Computed values

Formula & Symmetry & System & Method & Remark & Result & lab value \\
\hline
GeAs2-type SiP2 & - & freestanding sheet, 1-layer slab & PBE+D3(BJ) & - & hole mass (harmonic mean over directions) 2.639 m_e & - \\
monoclinic MoWS2Te2 & Cm & freestanding sheet, 1-layer slab & LDA & doubtful & hole mass (harmonic mean over directions) 0.518 m_e & - \\
B2 AlCo & - & - & SevenNet-l3i5 (machine-learned potential) & - & volume 11.6 Å³ per atom & - \\
YTaO4 & P21/c & - & MACE-MPA-0 (machine-learned potential) & - & shear modulus (Hill average) 85.21 GPa; Young's modulus (Hill average) 220.6 GPa; highest zone-centre vibration of the computed cell 804.4 cm⁻¹; Poisson's ratio (Hill average) 0.294; longitudinal speed of sound in a polycrystal 6.529 km/s; transverse speed of sound in a polycrystal 3.526 km/s & YTaO4 (P2/c): Young's modulus 182 GPa (film, nanoindentation) \\
monoclinic Al2B3N5 & C2 & (100) face, 9.4 Å thick film & PET-OMat-S (machine-learned potential) & - & surface energy 2.15 J/m² & - \\
monoclinic AlSe & C2/m & freestanding sheet, 2-layer stack & r2SCAN+D4 & - & hole mass (harmonic mean over directions) 1.177 m_e & - \\
trigonal AlGaNAs & P3m1 & (11-20) face, 7.2 Å thick film & r2SCAN & - & surface energy 0.13 J/m² & - \\
tetragonal AlIn4P5 & I-4 & (100) face, 13.9 Å thick film & PBE & - & mean distance to the nearest neighbour 2.495 Å; distance between the film's outermost nuclei 14.06 Å; shortest distance between two atoms 2.301 Å & - \\
orthorhombic Nb2S3Te & Pmn21 & freestanding sheet, 4-layer stack & r2SCAN & - & computed band gap 0.00 eV & - \\
L12 PtNi3 & - & (111) face, 4.2 Å thick film & PBE & - & net moment 0.68 μB per atom & - \\
HfZrO4 & I41/a & (110) surface, 3.6 Å film & RPBE & - & electron affinity 2.20 eV & - \\
trigonal MoNbN2 & P-3m1 & W substitutional on Mo (WMo), substituted fraction x = 1/8 & PBE & - & density of states within about 0.4 eV of the Fermi level 0.443 states/eV per atom & - \\
wakefieldite (VYO4) & - & - & PBE+U & - & computed widest gap near the Fermi level 2.948 eV; computed gap between filled and empty levels 2.948 eV & band gap 3.8 eV \\
monoclinic SnSi3Ge4 & Pm & - & HSE06 & - & computed gap between filled and empty levels 0.166 eV & - \\
orthorhombic ReTa & Cmmm & neutral Re on the Ta site (ReTa), supercell size: 32 atoms, chemical potential limit: Re-rich & PET-OMAD-S (machine-learned potential) & - & defect formation energy 0.19 eV & - \\
trigonal Cu2Co & P-3m1 & (0001) face, 12.7 Å thick film & PBE & - & work function 4.85 eV & - \\